We ran Meep, on r2SCAN on Ca₃Bi₂V₃O₁₄ (calcium bismuth vanadium oxide) (space group No. 2) and found that its wire-grid extinction ratio at 365 nm is 1.9 dB and its wire-grid transmittance at 365 nm is 92 %. We ran r2SCAN+rVV10 on ordered BeTe₀.₅S₀.₅ (space group No. 122) and found that its lattice thermal conductivity along a at 300 K by the Boltzmann equation in r2SCAN is 32.00 W/(m K), its lattice thermal conductivity along b at 300 K by the Boltzmann equation in r2SCAN is 32.00 W/(m K), its lattice thermal conductivity along c at 300 K by the Boltzmann equation in r2SCAN is 35.41 W/(m K), its free path beyond which half of the heat is carried at 300 K by the Boltzmann equation in r2SCAN is 305.1 nm, its mean lattice thermal conductivity with one isotope of each element at 300 K by the Boltzmann equation in r2SCAN is 38.93 W/(m K) and its share of the heat-carrying phonons' scattering that is by four-phonon collisions at 300 K by the Boltzmann equation in r2SCAN is 3.4 %. We ran PBE0 on t-ZrO₂ and found that its net magnetic moment is 0.00 μB/atom. We ran r2SCAN+rVV10 on ordered Mg₀.₅Cd₀.₅Po (space group No. 160) and found that its lattice thermal conductivity along a at 300 K by the Boltzmann equation in r2SCAN is 2.70 W/(m K), its lattice thermal conductivity along b at 300 K by the Boltzmann equation in r2SCAN is 2.70 W/(m K), its lattice thermal conductivity along c at 300 K by the Boltzmann equation in r2SCAN is 2.67 W/(m K), its free path beyond which half of the heat is carried at 300 K by the Boltzmann equation in r2SCAN is 88.2 nm, its mean lattice thermal conductivity with one isotope of each element at 300 K by the Boltzmann equation in r2SCAN is 2.70 W/(m K) and its share of the heat-carrying phonons' scattering that is by four-phonon collisions at 300 K by the Boltzmann equation in r2SCAN is 41.0 %. We ran DFT-r2SCAN on AcGaO₃ (actinium gallium oxide) (space group No. 221) and found that its bulk modulus is 191 GPa. We ran DFT-r2SCAN on Al₂BeSiN₄ (space group No. 121) and found that its formation energy is -1.47 eV/atom. We ran r2SCAN+rVV10 on a (213̄1)-oriented intermetallic Y₃Pd₂ surface (space group No. 148) and found that its surface energy is 1.25 J/m2. When the (101̄3) surface of YZr₂N₃ (yttrium zirconium nitride) (space group No. 164) is calculated with DFT-r2SCAN, the surface energy is 1.77 J/m2. We ran r2SCAN+rVV10, from the Fermi surface on intermetallic HfBeBi (space group No. 63) and found that its mean plasma frequency is 4.14 eV. We ran DFT-r2SCAN on LuZnGaO₄ (lutetium zinc gallium oxide) (space group No. 160) and found that its volume is 11.9 Å³/atom. When Cs₂ScInF₆ (cesium scandium indium fluoride) (space group No. 225) is calculated with G0W0 with the Bethe-Salpeter equation (from r2SCAN) (remark: estimated for the indirect exciton, with the direct one at 6.08 eV), the calculated optical gap by G0W0 and the Bethe-Salpeter equation is 5.78 eV. We ran r2SCAN+rVV10 on MgAlH₅ (magnesium aluminum hydride) (space group No. 20) and found that its volume is 8.8 Å³/atom. When HfTa₃C₄ (hafnium tantalum carbide) (space group No. 221) is calculated with DFT-r2SCAN, the formation energy is -0.80 eV/atom. We ran DFT-r2SCAN on Nd₃AlO₆ (neodymium aluminum oxide) (space group No. 36) (remark: without LO-TO splitting) and found that its highest zone-center phonon frequency is 729 cm-1. We ran rev-vdW-DF2 on Mg₂Al₂S₅ (magnesium aluminum sulfide) (space group No. 164) and found that its formation energy is -1.33 eV/atom. When SnNb₂C MAX phase is calculated with DFT-r2SCAN, the resistivity times mean free path is 11.7 10⁻¹⁶ Ω m², the resistivity times mean free path, along the best axis is 9.6 10⁻¹⁶ Ω m², the resistivity times mean free path, along the worst axis is 21.1 10⁻¹⁶ Ω m² and the spin polarisation of the current, negative for the minority spin is 0.00 %. We ran phonons alone in r2SCAN, at 300 K on TiV3Ga2C2 (space group P3m1) and found that its mean free path of electrons at 300 K in r2SCAN is 6.3 nm. We ran r2SCAN+rVV10 on Mg₂Al₂Se₅ (magnesium aluminum selenide) (space group No. 164) and found that its lattice thermal conductivity in its best direction at 300 K by the Boltzmann equation in r2SCAN is 8.38 W/(m K). We ran r2SCAN, for the best-conducting or the mean polarisation on intermetallic Mn₃Fe (space group No. 71) (remark: above a zero of ε1 at 0.50 eV that is too damped to count) and found that its energy of the lowest plasmon for the best-conducting or the mean polarisation is 13.75 eV. When In4SnSe4 (space group Pa-3) is calculated with DFT-r2SCAN, the shear modulus is 16 GPa and the Young's modulus is 40 GPa. When GaVO4 (space group C2/m) is calculated with r2SCAN+U, the shear modulus is 58 GPa and the Young's modulus is 155 GPa. When KZn2(BO3)Cl2 (space group R32) is calculated with DFT-r2SCAN, the formation energy is -2.04 eV/atom. We ran r2SCAN+rVV10 on a (130)-oriented Y₃CBi surface (space group No. 65) and found that its surface energy is 1.13 J/m2. When Zn₂GeS₄ (space group No. 82) (temperature: 300) is calculated with DFT-HSE06, the lattice thermal conductivity in its best direction at 300 K by the Boltzmann equation in HSE06 is 11.22 W/(m K), the mean lattice thermal conductivity with one isotope of each element at 300 K by the Boltzmann equation in HSE06 is 11.51 W/(m K), the share of the heat-carrying phonons' scattering that is by four-phonon collisions at 300 K by the Boltzmann equation in HSE06 is 6.6 %, the free path beyond which half of the heat is carried at 300 K by the Boltzmann equation in HSE06 is 149.4 nm, the lattice thermal conductivity along a at 300 K by the Boltzmann equation in HSE06 is 11.22 W/(m K) and the lattice thermal conductivity along b at 300 K by the Boltzmann equation in HSE06 is 11.22 W/(m K). When Ta8Fe (space group I4/mmm) is calculated with DFT-r2SCAN, the density is 16.07 g/cm³, the energy above competing phases is 51 meV/atom, the cohesive energy is 7.57 eV/atom and the states at Fermi level is 1.03 per eV per atom. When orthorhombic SnS (space group No. 62) is calculated with r2SCAN+rVV10, the volume is 24.6 Å³/atom. Experimentally, it has a volume of 24.19 Å³/atom (diffraction). We ran DFT-HSE06 on tetragonal tungsten bronze Nb₅Sr₃O₁₅ and found that its net magnetic moment is 0.00 μB/atom. When CoLaSiN (space group No. 129) is calculated with r2SCAN, from the optical spectrum, the plasma energy of the free electrons is 3.41 eV. When α-V₂Zn₃O₈ is calculated with G0W0 with spin-orbit coupling, the calculated band gap is 4.70 eV. In the lab, it shows a band gap of 2.96 eV (powder, UV-vis absorption edge with integrating sphere). We ran Boltzmann equation in r2SCAN+rVV10, with Cd's mass set to 200.6 on Mg2CdTe3 (space group Cc) (temperature: 300, grain: 20, mass of: Cd, mass: 200.6) and found that its share of the heat-carrying phonons' scattering that is by four-phonon collisions at 300 K by the Boltzmann equation in r2SCAN, with one element's mass changed is 15.6 %, its free path beyond which half of the heat is carried at 300 K by the Boltzmann equation in r2SCAN, with one element's mass changed is 174.0 nm, its lattice thermal conductivity along a at 300 K by the Boltzmann equation in r2SCAN, with one element's mass changed is 3.17 W/(m K), its lattice thermal conductivity along b at 300 K by the Boltzmann equation in r2SCAN, with one element's mass changed is 2.80 W/(m K), its lattice thermal conductivity along c at 300 K by the Boltzmann equation in r2SCAN, with one element's mass changed is 3.34 W/(m K) and its mean lattice thermal conductivity in grains of 20 nm at 300 K by the Boltzmann equation in r2SCAN, with one element's mass changed is 0.82 W/(m K). When ordered PtIn₀.₅Ga₀.₅ (space group No. 59) is calculated with DFT-r2SCAN, the width of the hyperbolic range of photon energy is 0.00 eV, the chroma C* is 2, the lightness L* is 77, the redness a* is 0.00, the yellowness b* is 2 and the least plasma energy over polarisations is 4.83 eV. When Ba₈ZrTi₇O₂₄ (barium zirconium titanium oxide) (space group No. 107) is calculated with r2SCANh, the calculated band gap is 3.11 eV.